Simulation summary

According to r2SCAN, Ag3AsO4 [P-43n, no. 218] ((001)-plane biaxial strain: +1%) has an average volume per atom of 14.6 Å^3/atom. Measurements on unstrained Ag3AsO4 (P-43n) find a volume of 14.31 Å³/atom (diffraction). According to r2SCAN+SOC, CdAg2GeS2Te2 [Fmm2, no. 42] has an average volume per atom of 27.4 Å^3/atom. According to rVV10, InSnS3 [P-31m] has an average volume per atom of 25.4 Å^3/atom. At the PBEsol level, AcCsTe2 [P63/mmc, no. 194] shows an average volume per atom of 44.3 Å^3/atom. At the PET-MAD-S 1.6+D3(BJ) (machine-learned potential) level, Al4Ga3P7 [I-4m2, no. 119] shows an average volume per atom of 20.1 Å^3/atom. According to HSE06, Al3Cu2Ti [P4/mmm, no. 123] has an average volume per atom of 14.1 Å^3/atom. According to r2SCAN, ordered CsBeBr0.5Cl2.5 [Cm, no. 8] has an average volume per atom of 29.6 Å^3/atom. At the r2SCAN+D3(BJ) level, argutite (GeO2) (uniaxially strained by +1% along [110]) shows an average volume per atom of 9.3 Å^3/atom. As measured, unstrained GeO2 (P42/mnm) has a volume of 9.22 Å³/atom (diffraction). According to BEEF-vdW, Ta2NbHfGe2 [Cmcm, no. 63] has an average volume per atom of 18.0 Å^3/atom. According to Stillinger-Weber (force field), Hg5CdS4Te2 [P3m1, no. 156] has an average volume per atom of 27.5 Å^3/atom. According to optPBE-vdW, SrBr2 [P42/mnm, no. 136] has an average volume per atom of 39.8 Å^3/atom. As measured, SrBr2 (P4/n) has a volume of 32.08 Å³/atom (diffraction). At the PET-OMAD-S (machine-learned potential) level, In2Te [Cmcm, no. 63] shows an average volume per atom of 29.1 Å^3/atom. At the HSE12s level, rhombohedral Sb [R-3m] (-1.5% biaxial strain in the (10-10) plane) shows an average volume per atom of 30.6 Å^3/atom. In experiments on unstrained Sb (R-3m), the volume is 29.96 Å³/atom (4 K, diffraction). At the LDA level, K3F2Br [Immm, no. 71] shows an average volume per atom of 23.1 Å^3/atom. According to PBEsol, Na2LiAgAu2C6 [C2] has an average volume per atom of 19.3 Å^3/atom. At the r2SCAN level, MgSrSi3 [I-4m2, no. 119] shows an average volume per atom of 21.1 Å^3/atom. At the optB88-vdW level, Sn3HfO8 [P-4m2, no. 115] (uniaxially strained by -1% along [001]) shows an average volume per atom of 14.2 Å^3/atom. According to CHGNet 0.3.0 (machine-learned potential), Lu4PbBaO8 [Amm2, no. 38] ((001)-plane biaxial strain: -3%) has an average volume per atom of 14.4 Å^3/atom. According to PET-MAD-S 1.6 (machine-learned potential), ordered In0.5Al0.5BP2 [Pmm2, no. 25] has an average volume per atom of 16.8 Å^3/atom. According to PBEsol, CaLaIrGa [Amm2] has an average volume per atom of 24.0 Å^3/atom. According to PET-OMat-S (machine-learned potential), FeB2O4 [C2/c, no. 15] (remark: not the ground state) has an average volume per atom of 8.3 Å^3/atom. At the PET-OMAD-S (machine-learned potential) level, Cu2LiSi [Fm-3m, no. 225] (at 10 gigapascals) shows an average volume per atom of 10.6 Å^3/atom. In experiments on Cu2LiSi (Fm-3m) at ambient pressure, the volume is 12.04 Å³/atom (diffraction). At the r2SCAN level, ScLi2RbSb2 [P-3m1, no. 164] shows an average volume per atom of 27.2 Å^3/atom. At the LDA level, ordered Ge2.5Si0.5N4 [R-3m, no. 166] shows an average volume per atom of 9.5 Å^3/atom.